Calculated properties

We ran DFT-PBE on elpasolite Cs2LiYCl6 [Fm-3m, no. 225] (ε_biax = -1% in the (110) plane) and found that its V/N is 29.5 Å^3/atom. Experimentally, unstrained Cs2LiYCl6 (Fm-3m) has a volume of 28.82 Å³/atom (diffraction).
We ran DFT-r2SCAN on tetragonal F1 Nb1 Se2 [P4/mmm, no. 123] (remark: doubtful: it includes the strain energy of another functional's geometry) and found that its energy relative to the Amm2 phase is -17.22 meV per atom.
We ran DFT-PBEsol on orthorhombic ordered Sn0.25Si0.75C [Pmm2, no. 25] and found that its bulk modulus B is 197 GPa.
When rhombohedral Li7 O6 Ta1 [R3, no. 146] (ε_biax = +0.5% in the (0001) plane) is calculated with HSE06@PBE, the theoretical smallest direct gap is 6.520 eV.
When tetragonal O6 Pb1 Sn2 Sr1 [I-42m, no. 121] is calculated with DFT-PBE, the ΔE_f is -1.80 eV/atom.
We ran WC on tetragonal Co2 Pd2 Pt1 Si5 [P4mm, no. 99] and found that its DOS near E_F (about ±0.2 eV) is 0.500 states/eV per atom.
When trigonal Cd3 Hg1 S2 Se2 [P3m1, no. 156] is calculated with Stillinger-Weber (force field), the V/N is 26.3 Å^3/atom.
We ran GFN1-xTB (tight binding) on TiO2(B) [C2/m, no. 12] (ε_[010] = -1%, uniaxial) and found that its theoretical smallest direct gap is 2.142 eV. Measurements on unstrained TiO2 (anatase, I41/amd) find a smallest direct gap of 3.98 eV (experiment quoted from earlier work).
We ran SevenNet-l3i5 (machine-learned potential) on orthorhombic Ba2 Mo1 O8 Ru1 Sr2 [Amm2, no. 38] (ε_biax = +1% in the (001) plane) and found that its V/N is 15.6 Å^3/atom.
We ran MACE-MPA-0 (machine-learned potential) on a 2D form of ordered ZrS1.5Se0.5 and found that its ΔE_f is -1.48 eV/atom.
When orthorhombic Ge2 Mg1 O5 [Cmcm, no. 63] is calculated with DFT-PBE, the electron effective mass is 0.29 mₑ.
When orthorhombic Cd1 Mg1 O4 Zn2 [Amm2, no. 38] (ε_[010] = -1.6%, uniaxial) is calculated with PET-OMat-S (machine-learned potential) (remark: without LO-TO splitting), the highest optical phonon frequency at Γ is 555 cm-1.
When trigonal Mo1 S1 Sn1 Te3 [P3m1, no. 156] (using the TiMoSTe3 cell parameters) is calculated with rev-vdW-DF2, the DOS near E_F (about ±0.2 eV) is 0.439 states/eV per atom.
When tetragonal O6 Pb2 Ti1 Zr1 [P4/mmm, no. 123] is calculated with DFT-PBEsol, the V/N is 13.2 Å^3/atom.
When orthorhombic Nb1 O8 Tl6 V1 [Amm2, no. 38] (ε_biax = -1.6% in the (001) plane) is calculated with DFT-PBE, the first-shell Tl bond distance (max.) is 2.912 Å and the strain perpendicular to the (001) plane is 2.193 %.
We ran vdW-DF-cx on trigonal Fe1 Mo2 [P-3m1, no. 164] (ordered P-3m1 structure with 42% unlike-atom pairs) and found that its theoretical band gap E_g is 0.00 eV.